According to PBEsol, the orthorhombic HfSbTe(100) surface (Immm) (7.7 Å thin film) has a calculated band gap E$_g$ of 0.0 eV.
At the HSE06+D3(BJ) level, triclinic BiI$_2$Br (P1) shows a calculated band gap E$_g$ of 3.1 eV.
According to r²SCAN+SOC, the (101) surface of BaRuP (P4/nmm) (7.4 Å film) has a calculated band gap E$_g$ of 0.0 eV.
According to HISS, the trigonal ScAl$_5$N$_6$(10$\bar{1}$0) surface (P31m) (14.3 Å thin film) has a calculated band gap E$_g$ of 5.0 eV.
At the HSE06 level, trigonal Mg$_3$RhAg$_2$ (P$\bar{3}$m1) shows a calculated band gap E$_g$ of 0.0 eV.
At the HSE06 level, the hexagonal Zr$_2$In(11$\bar{2}$0) surface (P6$_3$/mmc) (10.0 Å thin film) shows a calculated band gap E$_g$ of 0.0 eV.
At the HISS level, the orthorhombic Ag$_2$GeS$_2$Te(100) surface (Imm2) (4.1 Å thin film) shows a calculated band gap E$_g$ of 2.7 eV.
According to HSE06, the tetragonal MoRh$_4$Pt$_4$(100) surface (I4/mmm) (4.1 Å thin film) has a calculated band gap E$_g$ of 0.0 eV.
According to HSE06, a (0001)-oriented film of Ag$_3$Cu (~9 Å thick, outermost Ag replaced by Mg) has a calculated band gap E$_g$ of 0.0 eV.
At the HSE06@PBE level, an atomically thin sheet of trigonal Ga$_2$SeS (P$\bar{3}$m1) (3 monolayers) shows a calculated band gap E$_g$ of 2.5 eV.
When bulk NbNi2Al (Fm-3m) is measured, the band gap is 0 eV (a metal, no gap). At the HSE06 level, the hexagonal NbNi$_2$Al(10$\bar{1}$0) surface (P6$_3$/mmc) (10.4 Å thin film) shows a calculated band gap E$_g$ of 0.0 eV.
According to r²SCAN+rVV10, the rhombohedral CoOsF$_6$(11$\bar{2}$0) surface (R$\bar{3}$) (5.2 Å thin film) has a calculated band gap E$_g$ of 0.9 eV.